Computed values

Formula & Space group & Case & Functional & Remark & Result & observed \\
\hline
ZrSiO$_4$ (zirconium silicate) & P2, No. 3 & - & DFT (PBEsol) & - & volume 19 A^3/atom & ZrSiO4 (I41/amd): volume = 10.94 Å³/atom (diffraction) \\
AgSbO3 & Pm-3m & - & r2SCAN meta-GGA & - & volume 12 A^3/atom & AgSbO3 (Fd-3m): volume = 13.44 Å³/atom (298 K, diffraction) \\
K$_3$TaNb$_2$O$_9$ & P4mm, No. 99 & [110] axis strained uniaxially by +2% & DFT (PBEsol) & - & volume 13 A^3/atom & - \\
FeSi-type ruthenium monosilicide & - & - & HSE06 hybrid DFT & doubtful: the step to a band edge, which was taken from another method's bands, may not hold here & calculated bandgap 0.6 eV & band gap = 0.26 eV (electrical transport) \\
Sn2Si4C5Ge & P3m1 & - & PET-OMat-S (machine-learned potential) & - & volume 14 A^3/atom & - \\
ordered Na$_{0.75}$Rb$_{0.25}$F & Imma, No. 74 & Imma chemical order, 50% hetero-pairs & DFT (PBE) & - & highest Γ-point phonon frequency of the simulation cell 366.5 cm-1; energy relative to the Cmmm ordering 57.20 meV per atom & - \\
Sb (antimony) & Pm-3m, No. 221 & pressure: 1 GPa & DFT (PBEsol) & - & avg. Fermi velocity v$_F$ 16.21 10⁵ m/s & - \\
GaAlO3 & Cm & +1% uniaxial strain along [001] & DFT (PBEsol) & - & unit cell dimension a 12.00 Å; lattice parameter b 2.983 Å; c-axis lattice parameter 5.780 Å; theoretical density 4.790 g/cm3; average nearest-neighbor distance 1.830 Å; shortest Ga–neighbor distance in the first coordination shell 1.823 Å & - \\
Sn5C3Ge2 & I-4m2 & at 3 GPa & PET-OMAD-S (machine-learned potential) & - & volume 20 A^3/atom & - \\
ordered Zr$_{0.5}$Ti$_{0.5}$Si$_{0.5}$Ge$_{0.5}$ & Pmmm, No. 47 & [001] axis strained uniaxially by +3% & r2SCAN meta-GGA & - & maximum distance from Ti to its first-shell neighbors 3.098 Å & - \\
zinc-blende ZnSe & F-43m & +1% biaxial strain in the (111) plane & WC & - & calculated minimum direct energy gap 1.073 eV & unstrained ZnSe (F-43m): band gap = 2.82 eV \\
Zr$_2$Ti$_2$NbN$_5$ & C2/m, No. 12 & ε$_{biax}$ = -2% in the (001) plane & rev-vdW-DF2 & - & D(E) averaged from about 0.2 eV below to about 0.2 eV above E$_F$ 0.387 states/eV per atom; strain energy 14.69 meV per atom; average in-plane stress (tensile positive) -11.18 GPa & - \\
kesterite CZTS & - & [001] axis strained uniaxially by -3% & DFT (PBEsol) & - & volume 19 A^3/atom & unstrained Cu2ZnSnS4 (I-4): volume = 20.02 Å³/atom (293 K, diffraction) \\
As2SeS2 & - & sheet, -2% biaxial strain in its plane & HSE06 hybrid DFT & - & ionization potential 6.2 eV & - \\
BaSrTi2O6 & Amm2 & - & DFT (PBE) & - & calculated minimum direct energy gap 2.442 eV & BaSrTi2O6 (alloy, Pm-3m): smallest direct gap = 3.96 eV (film, optical transmittance) \\
Ru4CSi3 & R3 & - & PET-OMAD-S (machine-learned potential) & - & lowest zone-center optical phonon frequency (negative if imaginary) 154.6 cm-1 & - \\